Calculated properties

intermetallic RuCu3 (Cmmm, No. 65)
functional: DFT (PBE)
mean Fermi velocity: 5.048 10⁵ m/s

NaCl-type CdTe, +0.5% biaxial strain in the (001) plane
functional: DFT (PBE)
mean Fermi velocity: 4.874 10⁵ m/s
energy relative to the unstrained cell: 0.412 meV/atom
mean in-plane stress, positive in tension: 0.444 GPa

intermetallic NiFe (Pm-3m, No. 221)
functional: DFT (LDA)
remark: doubtful
mean Fermi velocity: 2.230 10⁵ m/s

α′-Ag3In (Pm-3m, No. 221), at 20 GPa
functional: SCAN
mean Fermi velocity: 14.10 10⁵ m/s

SrSiCO (P3m1, No. 156)
functional: DFT (PBEsol)
remark: doubtful
mean Fermi velocity: 1.659 10⁵ m/s

ordered In0.5Ga0.5Te (P4/mmm, No. 123)
functional: DFT (PBEsol)
remark: doubtful
mean Fermi velocity: 7.989 10⁵ m/s

intermetallic Ni2Pd (P-3m1, No. 164)
functional: DFT (PBE)
mean Fermi velocity: 2.625 10⁵ m/s

Ge2Si (I4/mmm, No. 139)
functional: rVV10
mean Fermi velocity: 10.99 10⁵ m/s

HgSnSeTe (R3m)
functional: DFT (PBE)
remark: doubtful
mean Fermi velocity: 7.719 10⁵ m/s

bcc Ag
functional: PBE+D3(BJ)-ATM+SOC
mean Fermi velocity: 13.63 10⁵ m/s
elastic constant C11: 98.74 GPa
elastic constant C12: 109.0 GPa
elastic constant C44: 64.57 GPa

CuScPCl (R3m, No. 160), on the lattice of CuScAsCl
functional: vdW-DF
mean Fermi velocity: 1.832 10⁵ m/s
largest spin moment on one atom: 0.000 μB

BaTiPCl (R3m, No. 160), on the lattice of BaHfPCl
functional: PW91
mean Fermi velocity: 1.167 10⁵ m/s

manganese telluride (MnTe) (P63/mmc, No. 194), +2% biaxial strain in the (11-20) plane
functional: DFT (PBEsol)
mean Fermi velocity: 3.358 10⁵ m/s
largest spin moment on one atom: 3.669 μB
energy relative to the unstrained cell: 2.992 meV/atom
mean in-plane stress, positive in tension: 1.505 GPa
expt.: MnTe (P63/mmc): ordered moment 4.62 μB (for Mn, at 2 K, by neutron diffraction, on a single crystal)

intermetallic V3Zn (Pmm2, No. 25)
functional: vdW-DF-cx
remark: doubtful
mean Fermi velocity: 2.355 10⁵ m/s

ZrTiSi2 (Cmmm)
functional: DFT (r2SCAN)
remark: doubtful
mean Fermi velocity: 4.208 10⁵ m/s

FeCoPtNi (Pmmm), +1.6% uniaxial strain along [001]
functional: DFT (PBEsol)
remark: doubtful
mean Fermi velocity: 3.420 10⁵ m/s
uniaxial stress, positive in tension: 3.683 GPa

intermetallic IrAg3 (Pmm2, No. 25), on the lattice of CoAg3
functional: DFT (r2SCAN)
remark: doubtful
mean Fermi velocity: 3.945 10⁵ m/s

barium platinum antimonide (BaPtSb) (P-6m2, No. 187)
functional: DFT (PBEsol)
remark: doubtful
mean Fermi velocity: 4.239 10⁵ m/s

Sn (Cmmm, No. 65)
functional: DFT (LDA)
mean Fermi velocity: 13.86 10⁵ m/s

hafnium nitride (HfN) (P63/mmc, No. 194)
functional: LAK
remark: doubtful
mean Fermi velocity: 5.227 10⁵ m/s

Al2Sn (I4/mmm), on the lattice of Al2Pb
functional: DFT (PBE)
mean Fermi velocity: 11.71 10⁵ m/s

rock-salt AgF (Fm-3m), +1% biaxial strain in the (110) plane, other dimensions held
functional: DFT (PBE)
mean Fermi velocity: 2.085 10⁵ m/s

rock salt ZnSe
functional: DFT (r2SCAN)
mean Fermi velocity: 4.433 10⁵ m/s

InGaNSb (R3m), +1.6% biaxial strain in the (0001) plane
functional: DFT (PBEsol)
remark: doubtful
mean Fermi velocity: 4.044 10⁵ m/s
energy relative to the unstrained cell: 3.998 meV/atom